At the PET-OMat-S (machine-learned potential) level, ordered Sn₀.₂Ge₀.₁Si₀.₇ (Imm2, No. 44) shows a lowest zone-center optical phonon frequency (negative if imaginary) of 55.21 cm^-1, a mean phonon thermal conductivity κ_ph at a temperature of 300 K of 26.72 W m-1 K-1 and a κ_l,avg (300 K, no isotope scattering) of 28.86 W m-1 K-1.

According to SOGGA, TiZn₂Si (titanium zinc silicide) (P4/mmm, No. 123) ((001) biaxial strain, ε = -2%) has a lowest zone-center optical phonon frequency (negative if imaginary) of 165.6 cm^-1.

According to GGA-PBEsol, LiBiCl₆ (lithium bismuth chloride) (P312, No. 149) has a lowest zone-center optical phonon frequency (negative if imaginary) of 51.93 cm^-1.

According to r²SCAN, RaP2O6 (P-31m) has a lowest zone-center optical phonon frequency (negative if imaginary) of 89.25 cm^-1, an average electronic part of the relative permittivity of 3.118, a long-wavelength index of refraction (isotropic average) of 1.766 and a birefringence Δn (n_e − n_o) of 0.009.

According to vdW-DF3-opt1, TaRh₂Al intermetallic (P4/mmm, No. 123) has a lowest zone-center optical phonon frequency (negative if imaginary) of 130.3 cm^-1.

At the GGA-PBEsol level, RhPt2Sn (P4/mmm) (+1.2% uniaxial strain along [110]) shows a lowest zone-center optical phonon frequency (negative if imaginary) of 100.2 cm^-1.

According to r²SCAN, ordered In₀.₂Ga₀.₈Sb (I-4m2, No. 119) has a lowest zone-center optical phonon frequency (negative if imaginary) of 39.92 cm^-1.

At the GGA-PBEsol level, YTiNO2 (I212121) shows a lowest zone-center optical phonon frequency (negative if imaginary) of 42.00 cm^-1, an average electronic part of the relative permittivity of 8.076 and a long-wavelength index of refraction (isotropic average) of 2.842.

At the HSE level, FePd2Cu (P4/mmm) (-1.5% uniaxial strain along [001]) (remark: doubtful: the cells may be in different spin or electronic states, so their differences needn't come from the stated change) shows a lowest zone-center optical phonon frequency (negative if imaginary) of 90.72 cm^-1.

At the GGA-PBEsol level, TlAlS₂ (thallium aluminum sulfide) (I-4m2, No. 119) shows a lowest zone-center optical phonon frequency (negative if imaginary) of 48.31 cm^-1, a mean phonon thermal conductivity κ_ph at a temperature of 300 K of 2.193 W m-1 K-1, a lattice thermal conductivity perpendicular to the c axis at 300 K of 2.942 W m-1 K-1, a c-axis lattice thermal conductivity at 300 K of 0.694 W m-1 K-1 and a κ_l,avg (300 K, no isotope scattering) of 2.204 W m-1 K-1.

At the GGA-PBEsol level, TaW₃Rh₂ intermetallic (Cmmm, No. 65) shows a lowest zone-center optical phonon frequency (negative if imaginary) of 41.87 cm^-1, an electron-phonon coupling constant λ of 0.471 and an electron mean free path λ (300 K) of 6.860 nm.

According to HSE, Y2ZrScP2 (Immm) (-0.8% biaxial strain in the (001) plane) has a lowest zone-center optical phonon frequency (negative if imaginary) of 122.9 cm^-1.

According to GGA-PBEsol, Li₃Tl intermetallic (Fm-3m, No. 225) ((111) biaxial strain, ε = +1%) has a lowest zone-center optical phonon frequency (negative if imaginary) of 180.3 cm^-1.

At the HSE level, Ta2N (P63/mmc) (on the lattice of Mo2N) shows a lowest zone-center optical phonon frequency (negative if imaginary) of 42.02 cm^-1.

At the GGA-PBEsol level, Sc₂AgGa₃ intermetallic (Pmm2, No. 25) (at 4 GPa) shows a lowest zone-center optical phonon frequency (negative if imaginary) of 82.52 cm^-1.

According to GFN1-xTB (tight binding), rhombohedral graphite (C) (at 3 GPa) has a lowest zone-center optical phonon frequency (negative if imaginary) of 756.5 cm^-1.

According to GGA-PBEsol, Ti3Ta2NbFe3Ru3 (Cmm2) has a lowest zone-center optical phonon frequency (negative if imaginary) of 113.1 cm^-1.

At the r2SCAN+D3(BJ) level, spinel CdIn₂O₄ (Fd-3m, No. 227) shows a lowest zone-center optical phonon frequency (negative if imaginary) of 85.66 cm^-1, an average electronic part of the relative permittivity of 4.351, a long-wavelength index of refraction (isotropic average) of 2.086 and a birefringence Δn (n_e − n_o) of 0.000.

At the GGA-PBEsol level, Zn₂SiO₄ (P-3m1, No. 164) (remark: doubtful: two programs disagree under PBEsol) shows a lowest zone-center optical phonon frequency (negative if imaginary) of 13.08 cm^-1.

According to SevenNet-0 (machine-learned potential), AgLa₃Y₂ intermetallic (P4/mmm, No. 123) has a lowest zone-center optical phonon frequency (negative if imaginary) of 21.81 cm^-1.

At the r²SCAN level, Ti₄MoWAl₆ intermetallic (C2/m, No. 12) (+0.8% strain applied along the [010] axis) shows a lowest zone-center optical phonon frequency (negative if imaginary) of 121.5 cm^-1.

At the r²SCAN level, 8H-SiC (P63mc) shows a lowest zone-center optical phonon frequency (negative if imaginary) of 115.2 cm^-1, a mean phonon thermal conductivity κ_ph at a temperature of 300 K of 351.4 W m-1 K-1, a lattice thermal conductivity perpendicular to the c axis at 300 K of 393.1 W m-1 K-1, a c-axis lattice thermal conductivity at 300 K of 267.9 W m-1 K-1 and a κ_l,avg (300 K, no isotope scattering) of 397.4 W m-1 K-1. As measured, SiC (4H, P63mc) has a thermal conductivity of 4.9 W/(cm K) (very high purity, lightly n-type) and a thermal conductivity of 345 W/(m K) (single crystal, along c, 300 K, semi-insulating). As measured, SiC (α, P63mc) has a thermal conductivity of 490 W/(m K) (in the basal plane).

According to HSE, ScHfRuCo intermetallic (F-43m, No. 216) has a lowest zone-center optical phonon frequency (negative if imaginary) of 168.3 cm^-1.

According to PET-OMat-S+D3(BJ) (machine-learned potential), CaMg₂NP (P4/mmm, No. 123) has a lowest zone-center optical phonon frequency (negative if imaginary) of -123.0 cm^-1.

At the GGA-PBEsol level, MgCu₂Ga intermetallic (P4/mmm, No. 123) shows a lowest zone-center optical phonon frequency (negative if imaginary) of 86.48 cm^-1.

At the SevenNet-0 (machine-learned potential) level, PbLa₂TiO₆ (lead lanthanum titanium oxide) (R-3, No. 148) shows a lowest zone-center optical phonon frequency (negative if imaginary) of 69.17 cm^-1.

At the PET-MAD-S 1.6 (machine-learned potential) level, Sn₅GeSi₄C₂ (Cm, No. 8) shows a lowest zone-center optical phonon frequency (negative if imaginary) of 63.48 cm^-1.

At the r²SCAN level, LiCu₂SbS₄ (I-4, No. 82) shows a lowest zone-center optical phonon frequency (negative if imaginary) of 75.18 cm^-1.

At the r2SCAN+D4 level, antifluorite Li₂O (+4.5% strain applied along the [001] axis) shows a lowest zone-center optical phonon frequency (negative if imaginary) of 431.3 cm^-1, an average electronic part of the relative permittivity of 2.744, a long-wavelength index of refraction (isotropic average) of 1.657 and a birefringence Δn (n_e − n_o) of -0.002. When unstrained Li2O (Fm-3m) is measured, the electronic permittivity is 2.68 (infrared reflectivity). When unstrained Li2O (cubic, Fm-3m) is measured, the refractive index is 1.644 (at 589 nm, 298 K).

At the PET-MAD-S 1.6 (machine-learned potential) level, RuGe₂ (ruthenium germanide) (C2/m, No. 12) ([100] axis strained by +1%, remaining dimensions unchanged) shows a lowest zone-center optical phonon frequency (negative if imaginary) of 102.7 cm^-1.

At the r²SCAN level, BaRhAsO₆ (P312, No. 149) shows a lowest zone-center optical phonon frequency (negative if imaginary) of 90.84 cm^-1.

According to PET-OMAD-S (machine-learned potential), BaAs (barium arsenide) (P-6m2, No. 187) (at the lattice parameters of BaSb) has a lowest zone-center optical phonon frequency (negative if imaginary) of 47.78 cm^-1.